First-principles data

formula, space group, system, method, result, experiment
sodium yttrium sulfide, R-3m, pressurized to 0.5 GPa, PET-OMAD-S (machine-learned potential), elastic modulus C44 34.94 GPa; Hill-averaged Poisson ratio 0.224; polycrystalline longitudinal elastic wave velocity vl 5.485 km/s; transverse elastic wave velocity in the polycrystal 3.269 km/s; θD^el 385.3 K, -
Zn2SeTe, P-4m2, -, PET-OMAD-S (machine-learned potential), elastic modulus C44 33.28 GPa; Hill-averaged Poisson ratio 0.301; polycrystalline longitudinal elastic wave velocity vl 3.995 km/s; transverse elastic wave velocity in the polycrystal 2.132 km/s; θD^el 242.1 K, -
CsCl-type MoTa, -, using the WMo cell parameters, DFT-PBEsol, elastic modulus C44 92.09 GPa; Hill-averaged Poisson ratio 0.339; polycrystalline longitudinal elastic wave velocity vl 5.505 km/s; transverse elastic wave velocity in the polycrystal 2.716 km/s; θD^el 364.0 K, -
zinc blende aluminium antimonide, -, -, DFT-PBEsol, "elastic modulus C44 37.22 GPa; Hill-averaged Poisson ratio 0.270; hardness (Vickers, empirical estimate) 4.405 GPa; polycrystalline longitudinal elastic wave velocity vl 4.675 km/s; transverse elastic wave velocity in the polycrystal 2.624 km/s; θD^el 282.5 K", "C44 = 40.76 GPa (single crystal, 298 K), Poisson's ratio = 0.268 (isotropic average of measured elastic constants), Knoop hardness = 4 GPa, longitudinal speed of sound = 4.85 km/s (298 K), transverse speed of sound = 2.84 km/s, Debye temperature = 292 K (referred to 0 K)"
CdSSeZn, P3m1, using the HgZnSSe cell parameters, PET-OMAD-S (machine-learned potential), elastic modulus C44 19.22 GPa; Hill-averaged Poisson ratio 0.331; polycrystalline longitudinal elastic wave velocity vl 4.109 km/s; transverse elastic wave velocity in the polycrystal 2.065 km/s; θD^el 240.1 K, -
B2TaTi, P4/mmm, -, MACE-MPA-0 (machine-learned potential), elastic modulus C44 103.6 GPa; Hill-averaged Poisson ratio 0.245; polycrystalline longitudinal elastic wave velocity vl 7.003 km/s; transverse elastic wave velocity in the polycrystal 4.069 km/s; θD^el 589.7 K, -
Li2MgPb, Fm-3m, -, DFT (LDA), elastic modulus C44 42.75 GPa; Hill-averaged Poisson ratio 0.245, -
rock-salt CaSe, Fm-3m, -, DFT-PBE, elastic modulus C44 26.90 GPa; Hill-averaged Poisson ratio 0.225; polycrystalline longitudinal elastic wave velocity vl 4.936 km/s; transverse elastic wave velocity in the polycrystal 2.942 km/s; θD^el 325.4 K, -
chalcopyrite silver indium ditelluride, -, -, PET-OMAD-S (machine-learned potential), elastic modulus C44 22.17 GPa; Hill-averaged Poisson ratio 0.323; polycrystalline longitudinal elastic wave velocity vl 3.207 km/s; transverse elastic wave velocity in the polycrystal 1.639 km/s; θD^el 170.1 K, "longitudinal speed of sound = 3.12 km/s (at room temperature, by ultrasonic pulse-echo, on a polycrystal), transverse speed of sound = 1.516 km/s (diamond-like, ceramic, ultrasonic resonance interference), Debye temperature = 156 K (chalcopyrite, calorimetric, 0 K value, low-temperature specific heat)"
Al2TaTi, P4/mmm, -, MACE-MPA-0 (machine-learned potential), elastic modulus C44 109.0 GPa; Hill-averaged Poisson ratio 0.312; polycrystalline longitudinal elastic wave velocity vl 5.793 km/s; transverse elastic wave velocity in the polycrystal 3.026 km/s; θD^el 396.4 K, -
full-Heusler HfNi2Sn, Fm-3m, -, DFT-PBEsol, elastic modulus C44 83.23 GPa; Hill-averaged Poisson ratio 0.355; polycrystalline longitudinal elastic wave velocity vl 4.607 km/s; transverse elastic wave velocity in the polycrystal 2.183 km/s; θD^el 297.6 K, Debye temperature = 280 K (Heusler)
GaInN2, R-3m, -, PET-OMAD-S (machine-learned potential), elastic modulus C44 96.09 GPa; Hill-averaged Poisson ratio 0.301; polycrystalline longitudinal elastic wave velocity vl 6.255 km/s; transverse elastic wave velocity in the polycrystal 3.335 km/s; θD^el 498.7 K, -
Ga3Ta, I4/mmm, using the TaAl3 cell parameters, PET-OMat-S (machine-learned potential), elastic modulus C44 76.00 GPa; Hill-averaged Poisson ratio 0.244; polycrystalline longitudinal elastic wave velocity vl 4.775 km/s; transverse elastic wave velocity in the polycrystal 2.780 km/s; θD^el 364.4 K, -
Mo2Nb, P-3m1, -, PET-MAD-S 1.6 (machine-learned potential), elastic modulus C44 83.71 GPa; Hill-averaged Poisson ratio 0.300; polycrystalline longitudinal elastic wave velocity vl 5.257 km/s; transverse elastic wave velocity in the polycrystal 2.809 km/s; θD^el 367.2 K, -
rock salt caesium iodide, -, -, DFT-PBEsol, elastic modulus C44 2.13 GPa; Hill-averaged Poisson ratio 0.307; polycrystalline longitudinal elastic wave velocity vl 2.035 km/s; transverse elastic wave velocity in the polycrystal 1.074 km/s; θD^el 93.50 K, "CsI (CsCl structure, Pm-3m): Poisson's ratio = 0.268 (polycrystal, 298 K, Voigt-Reuss-Hill average of single-crystal constants, from single-crystal elastic constants), longitudinal speed of sound = 2.212 km/s (polycrystal, derived from elastic constants and density, VRH average); CsI (CsCl type, Pm-3m): transverse speed of sound = 1.276 km/s (286 K, Hill average from single-crystal constants, ultrasonic pulse); CsI (Pm-3m): Debye temperature = 124 K (single crystal)"
cubic boron monophosphide, -, pressurized to 5 GPa, DFT-PBEsol, elastic modulus C44 197.4 GPa; Hill-averaged Poisson ratio 0.152; polycrystalline longitudinal elastic wave velocity vl 11.58 km/s; transverse elastic wave velocity in the polycrystal 7.415 km/s; θD^el 1083 K, "BP (F-43m) at ambient pressure: C44 = 160 GPa (293 K), Poisson's ratio = 0.19, Debye temperature = 985 K"
rock salt silver monochloride, -, pressurized to 2 GPa, DFT (LDA), elastic modulus C44 2.92 GPa; Hill-averaged Poisson ratio 0.447, "AgCl (Fm-3m): C44 = 6.89 GPa (at a low temperature, from ultrasonic speeds of sound, on a single crystal); AgCl (cerargyrite, Fm-3m) at ambient pressure: Poisson's ratio = 0.41"
CHfN2Ti2, P3m1, -, PET-OMat-S (machine-learned potential), elastic modulus C44 171.3 GPa; Hill-averaged Poisson ratio 0.234; polycrystalline longitudinal elastic wave velocity vl 7.560 km/s; transverse elastic wave velocity in the polycrystal 4.452 km/s; θD^el 669.1 K, -
wurtzite cadmium monoxide, P6_3mc, -, DFT-PBEsol, elastic modulus C44 17.86 GPa; Hill-averaged Poisson ratio 0.425; polycrystalline longitudinal elastic wave velocity vl 4.360 km/s; transverse elastic wave velocity in the polycrystal 1.577 km/s; θD^el 210.3 K, "CdO (NaCl structure, Fm-3m): Debye temperature = 255 K (diffraction, divalent-ion scattering factors, X-ray Debye-Waller factors)"
D022 niobium trialuminide, I4/mmm, -, PET-OMAD-S (machine-learned potential), elastic modulus C44 83.85 GPa; ω_max(Γ) of the simulation cell 378.1 cm^-1; Hill-averaged Poisson ratio 0.202; polycrystalline longitudinal elastic wave velocity vl 7.038 km/s; transverse elastic wave velocity in the polycrystal 4.303 km/s; θD^el 565.5 K, -
Al2BGaN4, I-42m, -, PET-OMat-S (machine-learned potential), "elastic modulus C44 194.0 GPa; Hill-averaged Poisson ratio 0.224; hardness (Vickers, empirical estimate) 21.95 GPa; polycrystalline longitudinal elastic wave velocity vl 9.940 km/s; transverse elastic wave velocity in the polycrystal 5.929 km/s; θD^el 920.5 K", -
face-centered cubic elemental lead, -, -, DFT-PBEsol, elastic modulus C44 19.77 GPa; Hill-averaged Poisson ratio 0.380; polycrystalline longitudinal elastic wave velocity vl 2.359 km/s; transverse elastic wave velocity in the polycrystal 1.040 km/s; θD^el 112.4 K, "C44 = 14.4 GPa (single crystal, 293 K, ultrasonic), Poisson's ratio = 0.44 (fcc), longitudinal speed of sound = 1960 m/s (bulk material), transverse speed of sound = 0.7 km/s (isotropic), Debye temperature = 88 K (fcc)"
AlCo2Mo, P4/mmm, -, SevenNet-0 (machine-learned potential), elastic modulus C44 39.43 GPa; Hill-averaged Poisson ratio 0.368; polycrystalline longitudinal elastic wave velocity vl 4.865 km/s; transverse elastic wave velocity in the polycrystal 2.222 km/s; θD^el 323.1 K, -
RuCuNb2, P4/mmm, -, MACE-MPA-0 (machine-learned potential), elastic modulus C44 60.00 GPa; Hill-averaged Poisson ratio 0.350; polycrystalline longitudinal elastic wave velocity vl 4.788 km/s; transverse elastic wave velocity in the polycrystal 2.302 km/s; θD^el 307.5 K, -
Cd2HgSe3, I-4m2, -, PET-OMAD-S (machine-learned potential), elastic modulus C44 21.70 GPa; Hill-averaged Poisson ratio 0.370; polycrystalline longitudinal elastic wave velocity vl 3.295 km/s; transverse elastic wave velocity in the polycrystal 1.496 km/s; θD^el 164.6 K, -
LiPtAl2, Fm-3m, -, DFT-PBEsol, elastic modulus C44 112.2 GPa; Hill-averaged Poisson ratio 0.282; polycrystalline longitudinal elastic wave velocity vl 5.407 km/s; transverse elastic wave velocity in the polycrystal 2.980 km/s; θD^el 412.7 K, -
CuAu-ordered AsGa2P, P-4m2, -, PET-OMAD-S (machine-learned potential), "elastic modulus C44 53.42 GPa; Hill-averaged Poisson ratio 0.261; hardness (Vickers, empirical estimate) 6.146 GPa; polycrystalline longitudinal elastic wave velocity vl 5.139 km/s; transverse elastic wave velocity in the polycrystal 2.922 km/s; θD^el 348.5 K", -
Mo3Ti, P4/mmm, -, PET-MAD-S 1.6 (machine-learned potential), elastic modulus C44 68.40 GPa; Hill-averaged Poisson ratio 0.294; polycrystalline longitudinal elastic wave velocity vl 5.455 km/s; transverse elastic wave velocity in the polycrystal 2.948 km/s; θD^el 390.3 K, -
N2Sr2Zn, I4/mmm, -, DFT-PBEsol, elastic modulus C44 22.41 GPa; Hill-averaged Poisson ratio 0.280; polycrystalline longitudinal elastic wave velocity vl 5.050 km/s; transverse elastic wave velocity in the polycrystal 2.793 km/s; θD^el 350.4 K, -
Al5Ni, P4/mmm, -, EAM (force field), elastic modulus C44 35.95 GPa; Hill-averaged Poisson ratio 0.331; polycrystalline longitudinal elastic wave velocity vl 5.987 km/s; transverse elastic wave velocity in the polycrystal 3.011 km/s; θD^el 400.7 K, -
AlCuPt2, P3m1, -, PET-OMat-S (machine-learned potential), elastic modulus C44 38.97 GPa; Hill-averaged Poisson ratio 0.352; polycrystalline longitudinal elastic wave velocity vl 4.253 km/s; transverse elastic wave velocity in the polycrystal 2.032 km/s; θD^el 278.9 K, -
rutile-type silicon(IV) oxide, -, pressurized to 16 GPa, PET-OMAD-S (machine-learned potential), elastic modulus C44 266.8 GPa; Hill-averaged Poisson ratio 0.239; polycrystalline longitudinal elastic wave velocity vl 12.19 km/s; transverse elastic wave velocity in the polycrystal 7.138 km/s; θD^el 1205 K, "SiO2 (P42/mnm) at ambient pressure: Poisson's ratio = 0.204 (ultrasonic sound velocities); SiO2 (stishovite, P42/mnm) at ambient pressure: C44 = 258 GPa (Brillouin scattering), longitudinal speed of sound = 11.771 km/s (single crystal, 298 K, Hill average from single-crystal constants, Brillouin scattering), transverse speed of sound = 7.12 km/s (polycrystal, 298 K, ultrasonic interferometry), Debye temperature = 1152 K (298 K)"